Formula	Space group	Case	Functional	Result	expt.
MnNi2Al4	R-3m	-	DFT (PBEsol)	lattice constant a 4.042 Å; lattice constant c 19.51 Å; density 5.057 g/cm³; mean distance to the nearest neighbour 2.433 Å	-
CuInTe2	I-42d	uniaxially strained by -0.75% along [001]	HSE06 hybrid DFT	lattice constant a 6.263 Å; lattice constant c 12.44 Å; density 5.902 g/cm³; mean distance to the nearest neighbour 2.659 Å; shortest distance from In to its first shell of neighbours 2.810 Å; longest distance from In to its first shell of neighbours 2.810 Å	unstrained CuInTe2 (I-42d): a = 6.18, c = 12.39 Å (polycrystal, 300 K, X-ray diffraction); unstrained CuInTe2 (chalcopyrite, I-42d): density = 6 g/cm³
C10H14MgN4O8	P-1	+1.5% equibiaxial strain in (001)	HSE06+D3	lattice constant a 5.335 Å; lattice constant b 7.396 Å; lattice constant c 9.407 Å; density 1.632 g/cm³; mean distance to the nearest neighbour 1.140 Å; shortest distance from H to its first shell of neighbours 0.973 Å	-
AgBC4N4	P-43m	-	HSE06 hybrid DFT	lattice constant a 5.783 Å; density 1.913 g/cm³; mean distance to the nearest neighbour 1.306 Å; shortest distance from N to its first shell of neighbours 1.151 Å; longest distance from N to its first shell of neighbours 1.151 Å	a = 5.732 Å (single crystal, single-crystal X-ray diffraction), density = 1.964 g/cm³ (cubic, X-ray density)